DFT results

crystal & symmetry & case & experiment & theory & remark & result \\
\hline
ZrVF$_6$ & I4/mmm, tetragonal & W substituting for vanadium (W$_{V}$), 1/4 substitution & - & LDA+U & - & calculated highest occupied to lowest unoccupied eigenvalue gap 0.000 eV \\
Zr$_4$CN$_3$ & C2/m, monoclinic & (010) slab, 8.1 Å thick & - & DFT-PBEsol & - & N(E) within ~0.2 eV of E$_F$ 0.407 states/eV per atom \\
Ba2ZrTiO6 & Fm-3m & neutral Ti vacancy, 40-atom cell & undoped Ba2ZrTiO6 (alloy, Pm-3m): band gap = 3.3 eV (diffuse reflectance) & DFT-PBEsol & doubtful: the moment doesn't fit the electron count, so bands are partly filled on this k-mesh & calculated widest band gap in the vicinity of the Fermi level 1.847 eV; calculated highest occupied to lowest unoccupied eigenvalue gap 0.000 eV \\
tetragonal scheelite bismuth orthovanadate & I4$_1$/a, tetragonal & Cl substituting for O (Cl$_{O}$), 12.5% Cl doping & - & PBEsol+U & - & net magnetic moment of the simulation cell (spin only) 1 μ_B; largest local magnetic moment (spin contribution) 1.003 μ_B \\
potassium yttrium tetrafluoride & R$\bar{3}$m, rhombohedral & (11$\bar{2}$0) slab, 5.9 Å thick & - & DFT (LDA) & - & calculated band gap 6.51 eV \\
Ti$_2$TaNbB$_8$ & Pmmm, orthorhombic & neutral H in an interstitial position (H$_{i}$), pure-element reservoirs, 24-atom supercell & - & DFT-PBEsol & - & defect formation energy 1.66 eV \\
HfZrC$_2$ & R$\bar{3}$m, rhombohedral & - & - & r2SCAN+SOC & doubtful & N(E) within ~0.4 eV of E$_F$ 0.119 states/eV per atom \\
TiIrO$_4$ & Cmmm, orthorhombic & (010) slab, 9.8 Å thick & - & SevenNet-l3i5 (machine-learned potential) & - & E$_{surf}$ 0.76 J/m² \\
BaPtSi$_3$ & I4mm, tetragonal & (100) slab, 4.4 Å thick & - & DFT (LDA) & doubtful & N(E) within ~0.2 eV of E$_F$ 0.556 states/eV per atom \\
PdNiBi2 & P-3m1 & - & - & MACE-MPA-0 (machine-learned potential) & - & lowest Γ-point phonon frequency excluding acoustic modes (imaginary reported as negative) 77.41 1/cm \\
Cu$_2$CdTiS$_4$ & I$\bar{4}$2m, tetragonal & (100) slab, 5.4 Å thick & - & DFT-PBE & doubtful: it includes the strain energy of another functional's geometry & E$_{surf}$ 0.72 J/m² \\
Pb5S3Se2 & Immm & (010) surface, 6.1 Å film & - & DFT-r2SCAN & - & avg. NN distance r$_{NN}$ 2.715 Å; slab thickness d between the centres of the outermost atoms 3.046 Å; shortest interatomic distance 2.663 Å \\
zinc silicon nitride & P3m1, trigonal & - & - & GLLB-SC & - & calculated E$_g$^dir 1.936 eV \\
YBi3Cl12 & Im-3m & - & - & DFT-r2SCAN & doubtful: the cell and its end members may not have kept one structure & mixing energy relative to BiCl$_3$ and YCl$_3$ in the Pm$\bar{3}$m structure 9.188 meV/atom \\
FeB-type hafnium monosilicide & Pnma, orthorhombic & - & volume = 16.97 Å³/atom (diffraction) & PET-MAD-S 1.6 (machine-learned potential) & - & mean atomic volume 16.9 Å3/atom \\
PbSnSSe & R3m, rhombohedral & neutral native Se interstitial (Se$_{i}$), 28-atom host supercell & - & DFT-PBE & - & largest displacement of a host atom 1.206 Å \\
Hf3S5Te & Cm & sheet, 1 layer & - & r2SCAN+rVV10 & - & ionization potential (IP) 5.14 eV \\
NbMoSe$_4$ & Pmma, orthorhombic & - & - & r2SCAN+D3(BJ)-ATM & - & formation energy -0.86 eV/atom \\
chalcopyrite CuAlSe2 & I-42d & (110) surface, 3.9 Å film & - & DFT (LDA) & - & E$_{vac}$ − E$_{CBM}$ 3.66 eV \\
Cd$_3$HgTe$_4$ & P$\bar{4}$3m, cubic & - & - & PET-MAD-S 1.6 (machine-learned potential) & - & mean atomic volume 35.3 Å3/atom \\
germanium diselenide & P$\bar{3}$m1, trigonal & two-dimensional (2D) nanosheet, 4 ML & - & DFT-r2SCAN & - & N(E) within ~0.2 eV of E$_F$ 0.163 states/eV per atom \\
Ga$_2$SeS & P6$_3$mc, hexagonal & two-dimensional (2D) nanosheet, thickness 1 layer & - & PBE+D3(BJ) & - & cleavage energy 0.30 J/m² \\
Ti$_2$TaW$_3$ & P3m1, trigonal & - & - & DFT-r2SCAN & - & formation energy -0.05 eV/atom \\
HfNi2GaAs & I4mm & (100) surface, 3.8 Å film & - & DFT-PBEsol & doubtful: it includes the strain energy of another functional's geometry & E$_{surf}$ 1.52 J/m² \\
WSSe & P$\bar{3}$m1, trigonal & two-dimensional (2D) nanosheet, 4 ML & - & HSEsol & - & E$_{vac}$ − E$_{CBM}$ 4.31 eV \\
Ga$_2$NAs & P$\bar{4}$m2, tetragonal & neutral native N interstitial (N$_{i}$), pure-element reservoirs, 32-atom supercell & - & DFT-PBEsol & - & defect formation energy 0.41 eV \\
beta-Si3N4 & P63/m & - & formation enthalpy = -828 kJ/mol (powder, 298.15 K, fluorine combustion calorimetry) & PBE+D3(BJ) & doubtful: it includes the strain energy of another functional's geometry & formation energy -1.21 eV/atom \\
NiAl$_5$ & Cmmm, orthorhombic & (100) slab, 7.8 Å thick & - & DFT-PBE & doubtful & N(E) within ~0.2 eV of E$_F$ 0.474 states/eV per atom \\
indium gallium aluminum oxide (InGaAl2O6) & R3, #146 & substitutional zinc impurity at the gallium site (Zn_Ga), substituted fraction x = 1/4 & - & DFT-PBE & - & a-axis lattice constant 5.096 Å; length of lattice vector c 13.59 Å; mean dopant–neighbour distance over the 6 closest atoms 2.120 Å; lattice volume change on a per-atom basis 0.621 % \\
Hf3Sn3O2 & P-62m & - & - & DFT-PBEsol & - & mean atomic volume 19.4 Å3/atom \\
GeSi2 & P-3m1 & (11-20) surface, 5.8 Å film, hydrogen-capped & - & DFT-PBEsol & - & centre-to-centre vertical distance between the film's highest and lowest atoms other than hydrogen 3.893 Å; shortest distance between non-H atoms 2.342 Å \\
o-zirconium ruthenium phosphide & - & O substituting for P (OP), 12.5% O doping & - & DFT-PBEsol & - & N(E) within ~0.4 eV of E$_F$ 0.583 states/eV per atom \\